1. GeSe (#44), (010) slab, film 15.8 angstroms in thickness: HSE calculated lowest direct bandgap 1.553 eV [measured: bulk GeSe (Pnma): smallest direct gap = 1.15 eV (single crystal, room-temperature absorption)]
2. tetragonal YLiF4, (001) slab, film 8.0 angstroms in thickness: GGA-PBEsol ionization potential 8.8 eV
3. NbAlO4 (#13), (001) slab, film 7.3 angstroms in thickness: DFT-LDA ionization potential 6.9 eV
4. SnZnS2 (Cm), sheet, 1 layer: rev-vdW-DF2 (remark: doubtful) electron affinity (EA) 4.3 eV
5. Ba4CaZn (P4/mmm): AM05 (remark: without LO-TO splitting) highest Γ-point phonon frequency 129 cm-1
6. AgSn2 (I4/mmm), Ga substituting for Sn, 1 in 18: GGA-PBEsol (remark: doubtful: it relaxed to a cell whose proportions differ from the given one's by over 8%) energy of substitution 0.2 eV
7. CaHgSn (P63mc), (11-20) surface, 9.6 Å film: MS-B86bl ionization potential 3.4 eV
8. HgCdMg2Se4 (#8): PET-OMat-S (machine-learned potential) lowest q = 0 optical phonon frequency ν_opt (minus sign if imaginary) 27.82 cm-1
9. TaHf2S5Te (#156), Hf_i[0], 36-atom simulation cell, with respect to the elemental phases: PET-OMat-S (machine-learned potential) (remark: doubtful: it includes the strain energy of another functional's geometry) formation energy E_f -1.3 eV
10. Sr2ScIr4Ge3 (P-4m2), In substituting for Ge (4-fold site), 1 in 12: r²SCAN DOS near E_F (about ±0.4 eV) 0.359 states/eV per atom
11. BaSi2 (Cmmm): SOGGA DOS near E_F (about ±0.4 eV) 0.516 states/eV per atom
12. InNb2Ti2, thin (010)-oriented layer, slab thickness of about 11 Å, indexed in the ordered cell, In atoms nearest the surface replaced with Al: r²SCAN (remark: doubtful: the cells may be in different spin or electronic states, so their differences needn't come from the stated change) E_vac − E_F 4.1 eV
13. Sn3GeO5 (#4): r²SCAN calculated largest gap near E_F 1.895 eV, calculated energy separation between the highest filled and lowest empty states 1.895 eV
14. BaBi2O6 (Fddd): r²SCAN effective mass of electrons 0.46 m_0
15. ordered CdSe0.125Te0.875 (#160), V_Te[0] (site 7 of 7), simulation box of 48 atoms: DFT-LDA calculated largest gap near E_F 0.378 eV, calculated energy separation between the highest filled and lowest empty states 0.378 eV
16. güggenite (Cu2MgO3), Ag_Cu, 1 of 16 replaced: GGA-PBEsol DOS near E_F (about ±0.4 eV) 0.345 states/eV per atom